Calculated properties

skutterudite Sn3Ir2S3 (space group R-3)
functional: r2SCAN+rVV10
bulk modulus: 118 GPa

InO(NO3) (space group R-3)
functional: r2SCAN+rVV10
bulk modulus: 35 GPa

Zn2CrTa2O8 (space group P-1)
functional: r2SCAN+U
bulk modulus: 127 GPa

Cu2O (space group Cmce)
functional: r2SCAN+U
bulk modulus: 93 GPa
experiment: Cu2O (cubic cuprite-type, Pn-3m): bulk modulus = 114.4 GPa

Sc3Os4In (space group Im-3m)
functional: r²SCAN
bulk modulus: 185 GPa

HgMo3Se6 (space group C2/m)
functional: r2SCAN+rVV10
bulk modulus: 41 GPa

Sc2O3 (space group R-3c)
functional: r²SCAN
bulk modulus: 189 GPa
experiment: Sc2O3 (Ia-3): bulk modulus = 188 GPa (isothermal)

BeTaBO5 (space group P4/nmm)
functional: r²SCAN
bulk modulus: 192 GPa